Q: What does rev-vdW-DF2 give for F$_{5}$P (P6$_{3}$/mmc, No. 194) (+4.5% shear strain between [1-100] and [0001])?
A: The calculated energy gap is 7.01 eV.

Q: What does SevenNet-0 (machine-learned potential) give for CuGaO$_{6}$Ti$_{2}$ (R3, No. 146) (remark: without LO-TO splitting)?
A: The highest optical phonon frequency at Γ is 645 cm⁻¹.

Q: What does PBE+D3(BJ) give for ordered WNbSe$_{3.5}$Te$_{0.5}$ (P3m1, No. 156)?
A: The ΔE$_{f}$ is -0.64 eV/atom.

Q: What does DFT (r2SCAN) give for Al$_{2}$HfO$_{6}$Sr (Imm2, No. 44) (+1.6% biaxial strain in the (001) plane)?
A: The calculated lowest direct bandgap is 4.608 eV.

Q: What does DFT (r2SCAN) give for C15 Be$_{2}$Ti (at 9 GPa)?
A: The volume per atom is 10.4 Å^3/atom.

Q: What does PBE+rVV10L give for a sheet of Ge4Te3S (+2.4% biaxial strain in its plane)?
A: The electron affinity is 3.58 eV.

Task: estimate the PW91 result for cubic BiLi$_{3}$ (Fm$\bar{3}$m, No. 225).
Answer: ν$_{VRH}$ 0.182

Task: estimate the DFT (r2SCAN) result for ordered HgSe$_{0.5}$Te$_{0.5}$ (R$\bar{3}$m, No. 166).
Answer: ΔE$_{f}$ -0.06 eV/atom

Q: What does RPBE give for cuprite Cu$_{2}$O?
A: The bulk modulus K is 104 GPa.
Experimentally, it has a bulk modulus of 105.7 GPa (Cu2O type, 293 K, adiabatic, Hill average from single-crystal elastic constants, ultrasonic pulse).

Task: estimate the MACE-MPA-0 (machine-learned potential) result for IrPt (R$\bar{3}$m, No. 166) (-1.5% biaxial strain in the (10-10) plane).
Answer: frequency of the lowest Γ-point optical mode (negative values denote imaginary frequencies) 93.95 cm⁻¹

Task: estimate the MACE-MPA-0 (machine-learned potential) result for B$_{2}$FeNi (Amm2, No. 38) (+2% uniaxial strain along [010]).
Answer: strain energy E$_{s}$ 2.036 meV/atom and longitudinal stress in uniaxial tension (+) or compression (−) 4.085 GPa

Q: What does DFT (PBEsol) give for C$_{4}$Pb$_{3}$Si$_{5}$ (P3m1, No. 156)?
A: The volume per atom is 16.9 Å^3/atom.

Q: What does DFT (PBEsol) give for rutile-type F$_{2}$Ni (+2.4% biaxial strain in the (001) plane, other dimensions held)?
A: The average nearest-neighbor distance is 2.015 Å, the minimum distance from Ni to its nearest neighbors is 2.015 Å and the d$_{max}$ from Ni to its first coordination shell is 2.037 Å.

Q: What does AM05 give for Pt$_{3}$Si$_{4}$Ti (Pm, No. 6)?
A: The calculated energy gap is 0.00 eV.

Task: estimate the DFT (r2SCAN) result for CoPtAl2 (Fm-3m) (on the lattice of CoNiAl2).
Answer: density of states within about 0.2 eV of the Fermi energy 0.173 states/eV per atom, average v$_{F}$ 10.29 10⁵ m/s, spin polarization ratio near the Fermi energy 53.02 %, VRH shear modulus G 130.7 GPa, E$_{VRH}$ 342.3 GPa and elastic constant C$_{11}$ 415.3 GPa

Q: What does HSEsol give for an isolated sheet of BiBrS (+0.75% biaxial strain in its plane)?
A: The calculated energy gap is 2.14 eV.

Task: estimate the PET-MAD-S 1.6 (machine-learned potential) result for Ag$_{3}$Pd$_{3}$Sn$_{2}$ (Pmm2, No. 25).
Answer: ΔE$_{f}$ -0.21 eV/atom

Q: What does PBE+U give for CrF$_{7}$K$_{2}$Zn (Imma, No. 74)?
A: The ΔE$_{f}$ is -3.00 eV/atom.

Task: estimate the DFT (PBE) result for Al$_{4}$NiRhRu$_{2}$ (R$\bar{3}$m, No. 166).
Answer: volume per atom 13.1 Å^3/atom

Q: What does DFT (r2SCAN) give for an isolated sheet of ordered ZrS$_{1.25}$Se$_{0.75}$ (+1.6% biaxial strain in its plane)?
A: The E$_{vac}$ − E$_{VBM}$ is 6.37 eV.

Task: estimate the DFT (r2SCAN) result for B2 NiAl (Pm-3m) (+3.6% uniaxial strain along [001]).
Answer: volume per atom 11.8 Å^3/atom
When unstrained NiAl (Pm-3m) is measured, the volume is 11.96 Å³/atom (diffraction).

Task: estimate the PET-MAD-S 1.6 (machine-learned potential) result for Cu2ZnZrSe4 (I-42m).
Answer: frequency of the lowest Γ-point optical mode (negative values denote imaginary frequencies) 48.49 cm⁻¹

Task: estimate the PET-OMat-S (machine-learned potential) result for ordered Hf$_{0.25}$Zr$_{0.25}$Ti$_{0.5}$Si$_{2}$ (Amm2, No. 38).
Answer: volume per atom 15.5 Å^3/atom

Task: estimate the DFT (r2SCAN) result for ScBP2 (P-3m1).
Answer: unit cell dimension a 3.294 Å, lattice parameter c 12.88 Å, ρ 3.231 g/cm^3 and average nearest-neighbor distance 2.255 Å